Computed values

NiAs-type CrTe, Br_Te, 8.33% Br doping | DFT-PBEsol | electronic DOS in a window of about ±0.4 eV centered on the Fermi energy 0.662 states/eV per atom | spin polarization around the Fermi energy 36.23 % | M_tot per cell 43.3 μ_B | maximum spin magnetic moment on a single atom 3.421 μ_B
ScRh3B (Pm-3m), neutral Sc-on-Rh antisite, 40-atom cell | DFT (LDA) | electronic DOS in a window of about ±0.4 eV centered on the Fermi energy 0.412 states/eV per atom
CrVTe₃ (#148) | LAK | electronic DOS in a window of about ±0.4 eV centered on the Fermi energy 0.437 states/eV per atom | spin polarization around the Fermi energy 84.53 % | maximum spin magnetic moment on a single atom 3.446 μ_B
Ti₅C₂N₃ (#166) | r²SCAN+rVV10 | electronic DOS in a window of about ±0.4 eV centered on the Fermi energy 0.320 states/eV per atom
TiCo (#221) | DFT-PBEsol | electronic DOS in a window of about ±0.4 eV centered on the Fermi energy 1.090 states/eV per atom | spin polarization around the Fermi energy 12.42 % | G_VRH 52.55 GPa | Hill Young's modulus E_H 143.6 GPa | elastic modulus C11 229.3 GPa | elastic modulus C12 153.9 GPa; vs measured: shear modulus 54 GPa, Young's modulus 143 GPa, C11 203 GPa (rectangular parallelepiped resonance), C12 129 GPa (rectangular parallelepiped resonance)
orthorhombic MoGe₂, Sb_Ge (10-fold site), 6.25% Sb doping | DFT-PBE | electronic DOS in a window of about ±0.4 eV centered on the Fermi energy 0.176 states/eV per atom
pyrite-type RhSe2 (Pa-3) | DFT-PBE | electronic DOS in a window of about ±0.4 eV centered on the Fermi energy 0.666 states/eV per atom
Al₄CuTi (#119) | DFT-PBE | electronic DOS in a window of about ±0.4 eV centered on the Fermi energy 0.449 states/eV per atom
TiP-type ZrAs | DFT (LDA) | electronic DOS in a window of about ±0.4 eV centered on the Fermi energy 0.357 states/eV per atom
Sb (Im-3m) | PBE+D3 (remark: doubtful) | electronic DOS in a window of about ±0.4 eV centered on the Fermi energy 0.626 states/eV per atom
ordered Hf₀.₇₅Zr₀.₂₅N (#123), C_N (next to 2 Hf and 4 Zr), on 1 of 16 sublattice sites | TPSS | electronic DOS in a window of about ±0.4 eV centered on the Fermi energy 0.297 states/eV per atom
CaF2-type Ga₂Pt, Al_Ga, on 1 of 16 sublattice sites | vdW-DF-cx (remark: doubtful) | electronic DOS in a window of about ±0.4 eV centered on the Fermi energy 0.434 states/eV per atom
Ni₆PtFe (#123), Ni_Pt⁰, 32-atom simulation cell | TPSS | electronic DOS in a window of about ±0.4 eV centered on the Fermi energy 1.153 states/eV per atom | spin polarization around the Fermi energy -58.98 % | M_tot per cell 28.94 μ_B | maximum spin magnetic moment on a single atom 2.945 μ_B
B20 PtAl (P213) | revPBE (remark: doubtful) | electronic DOS in a window of about ±0.4 eV centered on the Fermi energy 0.163 states/eV per atom
PbSiGe₂ (#156), V_Ge⁰ (next to 1 Pb and 3 Si), 32-atom simulation cell | DFT (LDA) | electronic DOS in a window of about ±0.4 eV centered on the Fermi energy 0.287 states/eV per atom
Sn₇La₃ (#65) | DFT (LDA) | electronic DOS in a window of about ±0.4 eV centered on the Fermi energy 0.542 states/eV per atom
Co₈Nb₃Ti (#115), V_Co⁰ (site 1 of 2), 24-atom simulation cell | DFT-PBEsol | electronic DOS in a window of about ±0.4 eV centered on the Fermi energy 1.459 states/eV per atom | spin polarization around the Fermi energy -0.71 %
Pt5S2Se8 (P-3m1), neutral Pt interstitial, 45-atom cell | r²SCAN+rVV10 | electronic DOS in a window of about ±0.4 eV centered on the Fermi energy 0.268 states/eV per atom
Sc2VN3 (P-3m1), Cd substituting for V, 1 in 4 | DFT (LDA) | electronic DOS in a window of about ±0.4 eV centered on the Fermi energy 0.317 states/eV per atom
tetragonal HfH₂ | DFT-PBEsol | electronic DOS in a window of about ±0.4 eV centered on the Fermi energy 0.189 states/eV per atom
rocksalt TiC (#225), Mo_Ti, on 1 of 16 sublattice sites | revTPSS | electronic DOS in a window of about ±0.4 eV centered on the Fermi energy 0.224 states/eV per atom
Nb₆TaC₇ (#166), Bi_Nb (site 1 of 3), 16.7% Bi doping | DFT-r2SCAN (remark: doubtful: the average over energy may be far from the value at the Fermi level itself, and can even change the other way) | electronic DOS in a window of about ±0.4 eV centered on the Fermi energy 0.331 states/eV per atom
bcc W, Hᵢ⁰, 32-atom simulation cell | rSCAN | electronic DOS in a window of about ±0.4 eV centered on the Fermi energy 0.427 states/eV per atom
Cu₅Pt (#65), Pt_Cu⁰ (site 3 of 3), 36-atom simulation cell | DFT-PBEsol | electronic DOS in a window of about ±0.4 eV centered on the Fermi energy 0.356 states/eV per atom
Ge₇C (#156), Cᵢ⁰, 32-atom simulation cell | DFT-r2SCAN | electronic DOS in a window of about ±0.4 eV centered on the Fermi energy 0.145 states/eV per atom
Al₅Ni (#12), +4.5% in-plane biaxial strain, (001)-oriented (pseudocubic {111}) | DFT-r2SCAN | electronic DOS in a window of about ±0.4 eV centered on the Fermi energy 0.393 states/eV per atom
TiSi (#65) | DFT-PBE | electronic DOS in a window of about ±0.4 eV centered on the Fermi energy 0.601 states/eV per atom
D019 ZrNi3 (P63/mmc), Hf substituting for Zr, 16.7% Hf | DFT-PBEsol | electronic DOS in a window of about ±0.4 eV centered on the Fermi energy 0.346 states/eV per atom
GaBPAs (#156) | DFT-PBEsol | electronic DOS in a window of about ±0.4 eV centered on the Fermi energy 0.129 states/eV per atom
Ga3Al3N5P (P3m1), neutral N vacancy (site 5 of 5), 36-atom cell | DFT-r2SCAN | electronic DOS in a window of about ±0.4 eV centered on the Fermi energy 0.135 states/eV per atom
ordered Pt₂Ge₀.₂₅Si₀.₇₅ (#12), Ga_Si (site 1 of 2), 11.1% Ga doping | rSCAN | electronic DOS in a window of about ±0.4 eV centered on the Fermi energy 0.274 states/eV per atom
Li2CuO2 (C2/m), Ag substituting for Cu, 1 in 5 | DFT (LDA) (remark: doubtful) | electronic DOS in a window of about ±0.4 eV centered on the Fermi energy 0.434 states/eV per atom